TiO₂ [P6₃/mmc, No. 194]
functional: SCAN
remark: doubtful: it includes the strain energy of another functional's geometry
E_f: -3.24 eV/atom
lab value: TiO2 (rutile, P42/mnm): formation enthalpy = -912 kJ/mol (298 K)

Y₂Al₂GeSi [C2/m, No. 12]
functional: r²SCAN
remark: doubtful: it includes the strain energy of another functional's geometry
E_f: -0.71 eV/atom

MoSi₃C₄ [P3m1, No. 156]
functional: MACE-MPA-0 (machine-learned potential)
E_f: -0.07 eV/atom

Nd₂CuO₄ [I4/mmm, No. 139]
functional: SevenNet-l3i5 (machine-learned potential)
E_f: -2.58 eV/atom

MgGeN₂ [R3m, No. 160]
functional: PET-MAD-S 1.6 (machine-learned potential)
E_f: -0.54 eV/atom

tetragonal TlInTe₂ [I4/mcm, No. 140]
functional: PBEsol
E_f: -0.32 eV/atom

PbCdBr₄ [P2/m, No. 10]
functional: MACE-MPA-0 (machine-learned potential)
remark: doubtful: it includes the strain energy of another functional's geometry
E_f: -1.04 eV/atom

monoclinic InSe [C2/m, No. 12], freestanding sheet, layer count 1
functional: PET-OMat-S+D3(BJ) (machine-learned potential)
E_f: -0.34 eV/atom

SnPt₄Se₁₀ [C2/m, No. 12]
functional: PBE+D3(BJ)
E_f: -0.38 eV/atom

Hf₂ZrSnTi₄O₁₆ [C2, No. 5]
functional: PBE
E_f: -2.96 eV/atom

Al₃As₂Sb [Imm2, No. 44]
functional: rSCAN
remark: doubtful: it includes the strain energy of another functional's geometry
E_f: -0.50 eV/atom

Hf₂SiGeO₈ [Cm, No. 8]
functional: r²SCAN
remark: doubtful: it includes the strain energy of another functional's geometry
E_f: -2.91 eV/atom

TaVO5 [P21/m]
functional: PBEsol
remark: doubtful: it includes the strain energy of another functional's geometry
E_f: -2.56 eV/atom

BiSbTeSe₂, freestanding sheet
functional: PET-OMAD-S (machine-learned potential)
E_f: -0.23 eV/atom

TiNbSi₄ [Amm2, No. 38]
functional: PBE
remark: doubtful: it includes the strain energy of another functional's geometry
E_f: -0.48 eV/atom

wurtzite MgO
functional: SevenNet-l3i5 (machine-learned potential)
E_f: -2.62 eV/atom
lab value: MgO (Fm-3m): formation enthalpy = -601.7 kJ/mol (298 K, Kubaschewski thermochemical tables)

Na₂PdI₂Br₄ [I4/mmm, No. 139]
functional: PET-MAD-S 1.6 (machine-learned potential)
E_f: -0.93 eV/atom

Heusler CuAuZn₂ [Fm3̄m, No. 225]
functional: r2SCAN+D3(BJ)
remark: doubtful: it includes the strain energy of another functional's geometry
E_f: -0.14 eV/atom

Ga₃PAsSb [Cm, No. 8]
functional: PBE
E_f: -0.28 eV/atom

high quartz (SiO₂)
functional: PBEsol
E_f: -2.88 eV/atom
lab value: SiO2 (P3121): formation enthalpy = -910.9 kJ/mol (298 K, Kubaschewski thermochemical tables)

NbS2 [P42/mnm]
functional: SevenNet-0 (machine-learned potential)
E_f: -0.81 eV/atom
lab value: NbS2 (phase not stated): formation enthalpy = -356 kJ/mol (298.15 K)

Sn₅S₄Se₆ [P3̄m1, No. 164]
functional: PBE+D3(BJ)
E_f: -0.42 eV/atom

Sn₄In₃SbSe₁₀ [Pm, No. 6]
functional: PET-OMat-S (machine-learned potential)
E_f: -0.40 eV/atom

HfSn₃Se₃S₅ [Cm, No. 8]
functional: LDA
remark: doubtful: it includes the strain energy of another functional's geometry
E_f: -0.69 eV/atom